Computed values

As measured, NbSn0.3333 (alloy, Pm-3n) has a formation enthalpy of -21.59 kJ/mol (298 K, Knudsen effusion mass spectrometry at high temperature). Within optB86b-vdW, cubic Nb3Sn is found to have an E_form of -0.18 eV per atom. Within SCAN, LiSn2As2 (#166) is found to have an E_form of -0.27 eV per atom. In experiments on Fe3C (Pnma), the formation enthalpy is 0.0648 eV/atom (orthorhombic, 298 K). cementite (Fe3C) (Pnma) was studied in r²SCAN+D4, where its E_form equals 0.14 eV per atom. Within r²SCAN+rVV10, corrected for spin-orbit coupling, foordite (SnNb2O6) is found to have an E_form of -2.63 eV per atom. Experiment gives Li2BeF4 (R-3) a formation enthalpy of -543.4 kcal/mol (298 K). Li2BeF4 (#148) was studied in DFT-HSE06, where its E_form equals -3.25 eV per atom. Experiment gives NiS (R3m) a formation enthalpy of -82 kJ/mol (millerite, 298.15 K). millerite (NiS) was studied in PET-OMATPES (a learned potential that was trained on r²SCAN), at its own relaxed structure and not DFT's, where its E_form equals -0.43 eV per atom. In the lab, MoN (phase not stated) shows a formation enthalpy of -17 kcal/mol. δ3-MoN was studied in BLYP, where its E_form equals -0.29 eV per atom. As measured, Ta3N5 (Cmcm) has a formation enthalpy of -849.8 kJ/mol, or -1.101 eV/atom (powder, high-temperature oxide melt drop solution calorimetry). Within optB88-vdW, Ta3N5 (#63) is found to have an E_form of -1.24 eV per atom. Within AM05, Bi2MnTe4 (#166) is found to have an E_form of -0.14 eV per atom. Within revPBE, Cr5Ge3 (I4/mcm) is found to have an E_form of 0.03 eV per atom. As measured, KHF2 (I4/mcm) has a formation enthalpy of -927.8 kJ/mol (298.15 K, evaluated thermochemical table). Within RPBE, α-KHF2 (I4/mcm) is found to have an E_form of -2.19 eV per atom. Within revPBE+D3, B19 TiPd is found to have an E_form of -0.56 eV per atom. In the lab, Ga2O3 (C2/m) shows a formation enthalpy of -2.24 eV/atom (298 K). Within B3LYP, β-Ga2O3 is found to have an E_form of -2.00 eV per atom. When BaMoO4 (I41/a) is measured, the formation enthalpy is -1550 kJ/mol (scheelite, tetragonal, powder, 298.15 K, solution calorimetry). Within LAK, tetragonal BaMoO4 is found to have an E_form of -2.85 eV per atom. Experimentally, KBr (Fm-3m) has a formation enthalpy of -393.9 kJ/mol (compiled standard enthalpy). Within vdW-DF2, NaCl-type KBr is found to have an E_form of -1.92 eV per atom. Ni2HfGa (Fm-3m) was studied in r²SCAN, corrected for spin-orbit coupling, where its E_form equals -0.56 eV per atom. Within PBE0, EuIr2Si2 (#139) is found to have an E_form of -1.06 eV per atom. Within vdW-DF3-opt2, Pb2VO2(SeO3)2Cl (P21) is found to have an E_form of -1.48 eV per atom. Experiment gives LiCl (Fm-3m) a formation enthalpy of -97.7 kcal/mol (single crystal, 298 K). rock salt LiCl (#225) was studied in BLYP, where its E_form equals -1.93 eV per atom. In experiments on PtS2 (P-3m1), the formation enthalpy is -26 kcal/mol (298 K). Within LAK, 1T-PtS2 (#164) is found to have an E_form of -0.43 eV per atom. L10 PtHg was studied in B3LYP, where its E_form equals 0.08 eV per atom. Measurements on TiNi3 (P63/mmc) find a formation enthalpy of -140 kJ/mol (DO24). Within BLYP, D024 TiNi3 is found to have an E_form of -0.49 eV per atom. CsBa2SnS4Cl (#14) was studied in DFT-PBEsol, where its E_form equals -1.60 eV per atom. Experiment gives Na2SO3 (P-3) a formation enthalpy of -1100.8 kJ/mol (298 K). Within r²SCAN+D3, Na2SO3 (#147) is found to have an E_form of -1.86 eV per atom.